When Sr4NiRe2O12 in R-3m, rhombohedral is calculated with HSE06 hybrid DFT, the calculated minimum direct energy gap is 3.17 eV and the calculated Eg^SOC is 3.01 eV.
Experiment gives SiO2 (P42/mnm) an optical gap of 8.75 eV (single crystal, 290 K, optical absorption threshold). Experiment gives SiO2 (phase not stated) a band gap of 9.0 eV (300 K). When silica (SiO2) in I-42d, tetragonal is calculated with HSE06 hybrid DFT, the calculated minimum direct energy gap is 7.72 eV and the calculated Eg^SOC is 7.71 eV.
Measurements on WO3 (P21/c) find a smallest direct gap of 3.5 eV (direct optical gap, photoelectrochemical) and a band gap of 2.7 eV (n-type). When tungsten trioxide (WO3) in P63/mcm, hexagonal is calculated with HSE06 hybrid DFT, the calculated minimum direct energy gap is 2.39 eV, the calculated Eg^SOC is 2.36 eV and the calculated minimum direct band gap with spin-orbit coupling is 2.36 eV.
We ran r2SCAN+rVV10 on Na3PrCl6 in R3 (remark: 4f levels left out) and found that its calculated minimum direct energy gap is 5.59 eV.
We ran r2SCAN meta-GGA on SrYBS4 in P21/m and found that its calculated minimum direct energy gap is 2.39 eV.
We ran GW (G0W0@r2SCAN) on Na2ZnSi2O6 in Fdd2, orthorhombic and found that its calculated minimum direct energy gap is 7.52 eV, its Z_VBM is 0.80, its quasiparticle residue at the bottom of the conduction band is 0.87, its calculated Eg^SOC is 7.47 eV and its calculated minimum direct band gap with spin-orbit coupling is 7.52 eV.
When YZrS3 in Pnma, orthorhombic is calculated with HSE06 hybrid DFT, the calculated minimum direct energy gap is 0.43 eV.
When C17H16Br2N2 in P21, monoclinic is calculated with r2SCAN+rVV10, the calculated minimum direct energy gap is 3.43 eV.
When C11H9N5OS in P-1 is calculated with HSE06 hybrid DFT, the calculated minimum direct energy gap is 4.29 eV and the calculated Eg^SOC is 4.29 eV.
When Tb(CH3ON)2(HCO2)3 in C2, monoclinic is calculated with HSE06 hybrid DFT (remark: 4f levels left out), the calculated minimum direct energy gap is 6.51 eV.
We ran HSE06 hybrid DFT on NiIrSbO6 in P42nm, tetragonal and found that its calculated minimum direct energy gap is 1.75 eV.
When CaMn2As2 in I4/mmm, tetragonal is calculated with HSE06 hybrid DFT, the calculated minimum direct energy gap is 1.30 eV.